Simulation summary

Task: estimate the r2SCAN+rVV10 result for triclinic C7H6Cl2O3S in #2.
Answer: cell volume per atom 11.9 Å^3/atom
Experiment gives it a volume of 12.39 Å³/atom (180 K, diffraction).

Task: estimate the r2SCAN+rVV10 result for K2P3 in Fddd.
Answer: Pugh's ductility index (B/G) 1.89, P-wave velocity V_P 4.20 km/s, shear wave velocity 2.34 km/s, average speed of sound 2.60 km/s, Debye characteristic temperature 255 K and κ_min 0.53 W/m-K

Q: What does r²SCAN give for hexagonal SnP3O9 in #188?
A: The electron effective mass m_n* (density of states) is 5.9 m_e, the 300 K effective density of conduction-band states N_C is 3.6e+20 cm⁻³, the energy separation to the next conduction band of the same spin is 0.00 eV, the effective mass of holes is 1.7 m_e, the density of states effective mass of holes is 6.8 m_e and the effective density of states in the valence band at 300 K is 4.4e+20 cm⁻³.

Task: estimate the r2SCAN+SOC result for monoclinic gallium aluminum sulfide (GaAlS3) in #9.
Answer: VB spin splitting 1 meV and CB spin splitting 0.00 meV

Q: What does r²SCAN give for tetragonal Ho-Ni-In compound Ho2Ni2In in #127?
A: The unscreened Drude plasma energy is 3.93 eV, the lowest bare plasma energy over all polarisations is 3.58 eV, the lowest-energy plasmon is 13.90 eV, the plasmonic quality factor −ε_1/ε_2 at 633 nm is 0.20, the fraction of incident sunlight absorbed by an opaque specimen is 38 % and the luminous transmittance of a 10 nm thick film is 26 %.

Task: estimate the r2SCAN+U+rVV10 result for triclinic C14H18Co2N2O14 in #2.
Answer: N-site V_zz -8.04 ×10²¹ V/m², (V_xx − V_yy)/V_zz at the N site 0.41, magnitude of the N quadrupole coupling constant 3.97 MHz, highest-frequency N NQR line 3.39 MHz, Co-site V_zz 11.4 ×10²¹ V/m² and (V_xx − V_yy)/V_zz at the Co site 0.75

Task: estimate the HSE06 result for TlPO4 in Cmcm.
Answer: calculated E_g 2.54 eV

Q: What does r2SCAN+rVV10 give for triclinic AuSeO3 in #2?
A: The mean Au Bader volume is 22.4 Å3, the mean Se Bader volume is 14.3 Å3 and the mean O Bader volume is 13.1 Å3.

Task: estimate the r²SCAN result for hexagonal La-Al compound LaAl5 in #191.
Answer: La-site V_zz 3.86 ×10²¹ V/m², (V_xx − V_yy)/V_zz at the La site 0.00, magnitude of the La quadrupole coupling constant 19.2 MHz and highest-frequency La NQR line 4.12 MHz

Task: estimate the r²SCAN result for orthorhombic chromium nickel silicide (CrNi2Si3) in #26.
Answer: mean Cr Bader volume 10.4 Å3, mean Ni Bader volume 12.1 Å3 and mean Si Bader volume 12.3 Å3

Q: What does r²SCAN give for LaYZnIn in F-43m?
A: The average net Bader charge per La atom is 1.17 e, the average net Bader charge per Y atom is 1.47 e, the average net Bader charge per Zn atom is -1.03 e and the average net Bader charge per In atom is -1.60 e.

Task: estimate the r²SCAN result for tetragonal La-Ru-Zn-Ga compound LaRuZnGa2 in #123.
Answer: N(E_F) 0.53 per eV per atom